First-principles data

Calculations on W3SeO12 (Pmm2) with PBEsol yield a volume of 13.4 Å³ per atom.

As measured, CuScO2 (R-3m) at ambient pressure has a volume of 12.75 Å³/atom (diffraction). With MACE-MPA-0+D3(BJ) (machine-learned potential), we obtain for delafossite CuScO2 (R-3m) (at p = 1.5 GPa) a volume of 12.7 Å³ per atom.